Simulation summary

Mn3N (space group P6_322) / HSE06 (remark: not the ground state) / DOS within ~0.2 eV of E_F 0.311 states/eV per atom / spin polarization P close to the Fermi level -85.54 % / largest local magnetic moment (spin contribution) 3.888 Bohr magnetons
Hf4ZnC2P (space group P-6m2) / HSE06 / V/N 15.9 Å³/atom
Ti2InC MAX phase, -2.25% strain along [0001], no Poisson relaxation / r²SCAN / DOS within ~0.2 eV of E_F 0.288 states/eV per atom / ΔE vs. the undeformed cell 6.658 meV per atom / σ_uniaxial (tensile > 0) -6.447 GPa
Ta2WC2Si (space group I4mm) / PBEsol / ρ_0λ within the basal plane 9.295 10⁻¹⁶ Ω m² / ρ × λ parallel to the c axis 108.9 10⁻¹⁶ Ω m² / Poisson's ratio (Voigt–Reuss–Hill average) 0.272 / v_L (polycrystal) 5.709 km s⁻¹ / S-wave velocity of the polycrystalline material 3.196 km s⁻¹ / Debye temperature from elastic constants 447.9 K
La4Pt2CuAg5 (space group Fmm2) / HSE06 / V/N 24.1 Å³/atom
Ba2CaB2Se4S2 (space group P-1) / HISS / V/N 26.3 Å³/atom
ZrAl3-type Pd3In (space group I4/mmm), +1% biaxial strain in the (100) plane / PBEsol / lowest optical phonon frequency at Γ (imaginary shown as negative) 97.21 cm^-1
ordered SnS1.5Se0.5 (space group Pm) / r²SCAN+rVV10 / lowest optical phonon frequency at Γ (imaginary shown as negative) 72.26 cm^-1
MgYCu2 (space group P4/mmm) / r²SCAN / V/N 18.1 Å³/atom
BaMgIn3 (space group I-4m2) / AM05 / DOS within ~0.2 eV of E_F 0.325 states/eV per atom
CdAl2SeTe3 (space group P1) / r²SCAN / longest Te–neighbour distance in the first coordination sphere 2.842 Å
HfTaN (space group Pmn21) / PBEsol / resistivity ρ at 300 K 31.0 micro-ohm cm
Sc3SeP2 (space group Immm) / r²SCAN / ΔH_f -1.83 eV per atom
LaOsSi3 (space group I4mm) / mBEEF / DOS within ~0.2 eV of E_F 0.360 states/eV per atom
Sc2Te3 (space group C2/c), at a pressure of 4 GPa / r²SCAN / a-axis length 7.011 Å / b lattice parameter 12.13 Å / c lattice constant 6.962 Å / D_calc 5.621 g/cc / mean nearest-neighbor separation 2.858 Å / minimum first-shell coordination distance d_min of Te 2.849 Å; vs observed: Sc2Te3 (hexagonal) at ambient pressure: density = 5.29 g/cm³ (298 K)
chalcopyrite AgInTe2 / PBEsol (remark: without LO-TO splitting) / highest optical phonon frequency at Γ 165 cm^-1; vs observed: highest zone-centre phonon = 168 cm⁻¹ (far-infrared reflectivity)
Nb2RuCu (space group Cmmm) / r²SCAN / DOS within ~0.2 eV of E_F 0.761 states/eV per atom / average electron speed at the Fermi level 4.691 10⁵ m/s / direction-averaged ω_p 5.959 eV / mean ρ_0 × λ over crystal directions 7.938 10⁻¹⁶ Ω m²
H5NBr2 (space group Imm2) / PET-MAD-S 1.6+D3(BJ) (machine-learned potential) / ΔH_f -0.55 eV per atom
Ti3N (space group P6_322) / PBEsol / compression modulus 169 GPa
K5H4Cl (space group Immm), using the Rb5H4Cl cell parameters / HSE06 / lowest optical phonon frequency at Γ (imaginary shown as negative) 25.12 cm^-1
Rh3Al (space group I4/mmm) / PET-OMAD-S (machine-learned potential) / ΔH_f -0.50 eV per atom
K2PbSTe (space group P2_1/m) / r²SCAN / calculated band gap 1.43 eV
ZnAl2Te4 (space group P4/nbm) / r²SCAN / ΔH_f -0.23 eV per atom
Mg2SnO4 (space group C2/m) / r²SCAN / D_calc 4.352 g/cc / mean nearest-neighbor separation 1.974 Å / a-axis length 10.98 Å / b lattice parameter 3.289 Å / c lattice constant 5.140 Å / angle β between the conventional lattice vectors a and c 108.0 °; vs observed: Mg2SnO4 (Fd-3m): density = 4.74 g/cm³